First-principles data

| crystal | symmetry | system | functional | volume per atom [A^3/atom] | observed |
|---|---|---|---|---|---|
| ZrO2 | P42/nmc | - | GGA-PBE | 11.5 | volume = 11.16 Å³/atom (diffraction) |
| Ag6AuPd | P4/mmm, #123 | - | GGA-PBEsol | 16.4 | - |
| cubic perovskite barium tin oxide | - | - | GGA-PBEsol | 14.0 | volume = 13.87 Å³/atom (diffraction) |
| body-centered cubic niobium metal | - | - | GGA-PBEsol | 17.4 | volume = 18.56 Å³/atom (diffraction) |
| Sc2GaN3 | I4/mmm | -3.6% uniaxial strain along [001] | PET-OMat-S (machine-learned potential) | 10.9 | - |
| InN7Sc6 | R-3m, #166 | +0.75% strain applied along the [11-20] axis | PET-OMat-S (machine-learned potential) | 11.8 | - |
| Hg2Sn | Fm-3m, #225 | - | r2SCAN+rVV10 | 27.6 | - |
| BiSSbZn | P4/nmm, #129 | under 3 GPa | GGA-PBEsol | 22.0 | - |
| HfS7SeSn3 | Pm, #6 | -1% strain applied along the [100] axis | PBE+D3(BJ) | 22.7 | - |
| CN2TaV2 | Amm2, #38 | -2.4% (001) biaxial strain | GGA-PBE | 9.3 | - |
| elemental iron | I4/mmm, #139 | +0.8% strain applied along the [100] axis | MEAM (force field) | 11.8 | unstrained Fe (Im-3m): volume = 11.64 Å³/atom (10 K, diffraction) |
| Al3Co3Ti2 | P-4m2, #115 | -1.5% (001) biaxial strain | GGA-PBE | 13.1 | - |